Simulation summary

[HSE06] tetragonal AuRbCl₃ in I4/mmm, no. 139: calculated minimum vertical gap between the valence and conduction bands = 0.76 eV, calculated electronic band gap Eg with SOC included = 0.70 eV
[HSE06] orthorhombic indium monosulfide: calculated minimum vertical gap between the valence and conduction bands = 2.42 eV; vs experimental value: smallest direct gap 2.58 eV (orthorhombic, single crystal, 10 K, optical absorption)